Within hybrid DFT (HSE06), CdAl2S3Se [P1] is found to have a theoretical widest gap near the Fermi level of 3.583 eV and a theoretical gap between filled and empty levels of 3.583 eV.
Within r²SCAN+SOC, Ta(Ti) in cubic TiMo3 [Fm-3m] (sublattice concentration 1/8) is found to have a substitution energy of -0.10 eV.
the tetragonal NaCdPS4 (100) surface [I-4] (thickness t = 12.8 Å) was studied in hybrid DFT (HSE06), where its theoretical band gap equals 3.65 eV.
Experimentally, SrSO4 (Pnma) has a volume of 12.83 Å³/atom (diffraction). celestine (SrSO4) [Pnma] was studied in DFT (PBEsol), where its volume equals 12.7 Å³ per atom.